| Formula | Space group | System | Theory | Remark | Result | experimental value |
|---|---|---|---|---|---|---|
| rhombohedral barium palladium germanide (BaPd2Ge) | R-3m | - | r2SCAN+rVV10 | - | energy of formation -0.68 eV per atom | - |
| orthorhombic intermetallic MoCo2 | Immm | - | PET-OMat-S (machine-learned potential) | - | shear modulus (Hill average) 98.34 GPa; Young's modulus (Hill average) 256.7 GPa; Poisson's ratio (Hill average) 0.305; longitudinal speed of sound in a polycrystal 5.995 km/s; transverse speed of sound in a polycrystal 3.174 km/s; elastic Debye temperature 459.8 K | - |
| rhombohedral CdGa4P4Se | R3m | - | DD-r2SCANH | - | calculated smallest direct gap 2.301 eV | - |
| La2PtMgN | P4/mmm | - | HSE06 | - | volume 21.4 Å³ per atom | - |
| tetragonal zirconium indium aluminum carbide (Zr2InAlC) | P4/mmm | - | rMS-RPBEl | - | density of states within about 0.2 eV of the Fermi level 0.631 states/eV per atom | - |
| wurtzite SiGe | P63mc | - | LDA | - | calculated band gap 0.36 eV | Si0.5Ge0.5 (alloy, amorphous): optical gap 1.45 eV (film, hydrogenated a-Si,Ge:H, about 50 at.% Ge, glow discharge, Tauc plot) |
| trigonal WVS3Se | P3m1 | biaxial ε_∥ = +1.5%, (0001) plane | PBEsol+DMFT | - | calculated band gap 0.00 eV | - |
| rhombohedral BaAlBSnO6 | R3 | - | PBEsol | doubtful: the cell and its end members may not have kept one structure | energy of mixing from BaB2SnO6 and BaAl2SnO6 in the R-3 structure 148.6 meV/atom | - |
| monoclinic La2S2Po | C2/m | - | r2SCAN | - | calculated band gap 1.97 eV | - |
| orthorhombic cesium silver arsenide (Cs2AgAs) | Cmcm | biaxial ε_∥ = +4.5%, (001) plane | r2SCAN | - | energy relative to the unstrained cell 13.00 meV/atom; mean in-plane stress, positive in tension 1.139 GPa | - |
| orthorhombic Y3SbTe2 | Immm | - | HSE06 | - | density of states within about 0.2 eV of the Fermi level 0.399 states/eV per atom | - |
| trigonal lanthanum lutetium oxide (LaLuO3) | P3m1 | - | PBEsol | - | elastic constant C13 90.31 GPa; elastic constant C33 154.0 GPa; elastic constant C44 70.67 GPa; Poisson's ratio (Hill average) 0.394; longitudinal speed of sound in a polycrystal 4.582 km/s; transverse speed of sound in a polycrystal 1.921 km/s | - |
| AuMgCuZn | F-43m | on the lattice of AuAgCuZn | WC | - | calculated band gap 0.00 eV | - |
| tetragonal intermetallic Cu2InGa | P4/mmm | in the Ir2InGa lattice | HSE06 | - | lowest optical phonon at the zone centre (negative if imaginary) 83.28 cm⁻¹ | - |
| CoPtW2P4 | P-3m1 | on the lattice of CoNiW2P4 | r2SCAN | - | mean distance to the nearest neighbour 2.333 Å; mean distance from the Pt site to its 6 nearest neighbours 2.406 Å | - |
| dhcp palladium | P63/mmc | - | HSE06 | - | volume 15.0 Å³ per atom | Pd (Fm-3m): volume 14.75 Å³/atom (diffraction) |
| hexagonal iridium telluride (Ir2Te) | P63/mmc | - | r2SCAN | - | density of states within about 0.2 eV of the Fermi level 0.850 states/eV per atom | - |
| tetragonal beryllium cadmium tin arsenide (BeCdSn2As4) | I-4 | - | PET-OMAD-S (machine-learned potential) | - | bulk modulus 58 GPa | - |
| monoclinic TaPO | P21/c | - | SevenNet-0 (machine-learned potential) | - | energy of formation -1.42 eV per atom | - |
| trigonal intermetallic CuPdAu7 | P312 | - | PET-OMat-S (machine-learned potential) | - | transverse speed of sound in a polycrystal 1.020 km/s; elastic Debye temperature 134.4 K | - |
| monoclinic Hg3As2I2 | C2/m | pressurized to 3 GPa | r2SCAN+D3(BJ) | - | longest distance from Hg to its first shell of neighbours 2.970 Å; change in volume -9.358 % | - |
| orthorhombic elemental sulfur (S) | C2221 | +1.5% equibiaxial strain in (001), other strain components zero | PET-OMAD-S+D3(BJ) (machine-learned potential) | - | energy relative to the unstrained cell 1.216 meV/atom; mean in-plane stress, positive in tension 0.573 GPa | - |
| orthorhombic intermetallic Ti5Mo3 | Cmmm | - | SevenNet-0 (machine-learned potential) | - | volume 16.2 Å³ per atom | - |
| orthorhombic barium zinc oxide (BaZnO2) | Cmcm | pressurized to 15 GPa | PBEsol | - | volume 13.5 Å³ per atom | BaZnO2 (P3121) at ambient pressure: volume 17.00 Å³/atom (diffraction) |
| rhombohedral Ga4Al3NP6 | R3m | - | PBEsol | - | calculated band gap 0.43 eV | - |
| monoclinic CsRb2InBrCl3 | Pm | - | HSE06 | - | calculated band gap 4.34 eV | - |
| rhombohedral In3Ga2P3As2 | R3m | - | r2SCAN | without LO-TO splitting | top optical phonon 363 cm⁻¹ | - |
| monoclinic SrGe2Cl6 | C2/m | - | r2SCAN+rVV10 | - | mean electron mass 0.62 electron masses | - |
| post-perovskite magnesium metagermanate | - | biaxial ε_∥ = -1%, (010) plane | r2SCAN | - | volume 9.0 Å³ per atom | unstrained MgGeO3 (C2/c): volume 10.88 Å³/atom (293 K, diffraction) |
| trigonal barium hafnium tin oxide (Ba3Hf2SnO9) | P-3m1 | - | PBEsol | - | calculated band gap 4.34 eV | - |
| tetragonal Ga2At3 | I41/amd | biaxial ε_∥ = +1.5%, (110) plane | PET-MAD-S 1.6 (machine-learned potential) | - | volume 38.1 Å³ per atom | - |
| tetragonal Sr2SeF2 | I4/mmm | - | PBEsol+D4+SOC | - | lowest optical phonon at the zone centre (negative if imaginary) 95.50 cm⁻¹ | - |